Computed values

- C-type lutetium pyrosilicate: r2SCANh theoretical band gap 6.24 eV; vs expt.: optical gap = 7.15 eV (10 K, exciton peak in synchrotron VUV luminescence excitation)
- CaGe2O3 in Pnma: HSE06+D3 theoretical band gap 2.94 eV
- SiSe in Pmna: HSE theoretical band gap 1.13 eV
- B2C2Ca in I4/mcm: DD-r2SCANH theoretical band gap 0.98 eV
- NaVO2(SeO4)·H2O in P21/c: HSE theoretical band gap 4.66 eV
- calcium aluminum arsenide (Ca3Al2As4) in C2/c: HSE theoretical band gap 1.69 eV
- gallium selenide (Ga4Se) in I4/m: r2SCAN+rVV10 theoretical band gap 0.00 eV
- AgAl3As2Te2 in P-4m2: evGW0 theoretical band gap 1.97 eV
- Ca3Ac2Sn4 intermetallic in P21/c: HSE theoretical band gap 0.25 eV
- SrSiO3 (strontium metasilicate) in R-3m: HSE theoretical band gap 6.46 eV
- marcasite-type iron diphosphide: r²SCAN theoretical band gap 0.67 eV; vs expt.: band gap = 0.4 eV (C18)
- chalcopyrite magnesium silicon phosphide in I-42d: HSEsol theoretical band gap 1.85 eV; vs expt.: band gap = 2.03 eV (chalcopyrite)
- InSbTe2 in R-3m: r2SCAN+rVV10 theoretical band gap 0.00 eV
- TbAgSn intermetallic in P63mc: r²SCAN (remark: 4f levels left out) theoretical band gap 0.00 eV
- Sr5Mo2N7 in P-1: HSE theoretical band gap 2.06 eV
- AsCuSSi in R3m: HSE theoretical band gap 0.99 eV
- BiPtSe in P213: r2SCAN+rVV10 theoretical band gap 0.00 eV; vs expt.: BiPtSe (pyrite type): band gap = 0 eV (a metal, no gap)
- erbium zinc germanide (Er2ZnGe3) in Fmmm: r²SCAN (remark: 4f levels left out) theoretical band gap 0.00 eV
- CdCo2O4 in Fd-3m: HSE theoretical band gap 3.74 eV
- Sr3Al2O6 (tristrontium aluminate) in I4/mmm: HSE theoretical band gap 3.65 eV; vs expt.: Sr3Al2O6 (Pa-3): band gap = 6.3 eV
- K2Mo3O10 (potassium trimolybdate) in C2/c: r²SCAN theoretical band gap 3.74 eV
- Sr2NCl (strontium nitride chloride) in R-3m: optB86b-vdW theoretical band gap 1.84 eV
- AsCaP2 in P-1: HSE theoretical band gap 0.44 eV
- GaSiTe3 in P-31m: HSE06+D3 theoretical band gap 0.34 eV
- neodymium nickel chloride (Nd2Ni2Cl) in P63/mmc: r²SCAN (remark: 4f levels left out) theoretical band gap 0.00 eV
- AgAlSiTe4 in I-4: evGW0 theoretical band gap 2.33 eV
- Co2AlSi in Fm-3m: r²SCAN theoretical band gap 0.00 eV
- NaSbP2Se6 in P21: HSE theoretical band gap 2.37 eV
- AsIn3S3 in Cm: an optimally tuned hybrid with spin-orbit coupling theoretical band gap 1.61 eV
- Gd2O2Te (gadolinium oxytelluride) in I4/mmm: HSE theoretical band gap 2.00 eV
- Mg2HgCdSe4 in I-4: G0W0 with spin-orbit coupling theoretical band gap 2.39 eV
- cubic K2LiAlF6 in Fm-3m: HSE theoretical band gap 10.36 eV